First-principles data

Compound, Space group, Case, Method, Atomic volume [A^3/atom], experimental value
Fe5GeB2, "I4/mcm, No. 140", -, DFT-r2SCAN, 10.3, -
Sr2AlSi2O6N, "P-421m, No. 113", -, DFT-r2SCAN, 13.3, -
VO(AsO4)·2H2O, "Pc, No. 7", -, r2SCAN+D4, 11.4, -
MnWO4, "Cmcm, No. 63", -, r2SCAN+U, 14.3, MnWO4 (P2/c): volume 11.58 Å³/atom (diffraction)
In7GeCAs7S32, "P1, No. 1", without spin polarization, r2SCAN+rVV10, 24.6, -
Sc7As3S6, "P-31m, No. 162", -, DFT-r2SCAN, 21.1, -
Cu7Al2O10, C2/m, -, r2SCANh, 10.2, -
KBiO3, "Pnma, No. 62", -, BEEF-vdW, 17.5, -
Cs5Na13(BO3)6, "P1, No. 1", -, DFT-r2SCAN, 14.1, -
CuTaO3, Pnma, -, DFT-r2SCAN, 11.2, -
Sc2ZrGa, "P-3m1, No. 164", -, DFT-r2SCAN, 21.1, -
CaNi2Al3, "P6/mmm, No. 191", -, DFT-r2SCAN, 16.1, -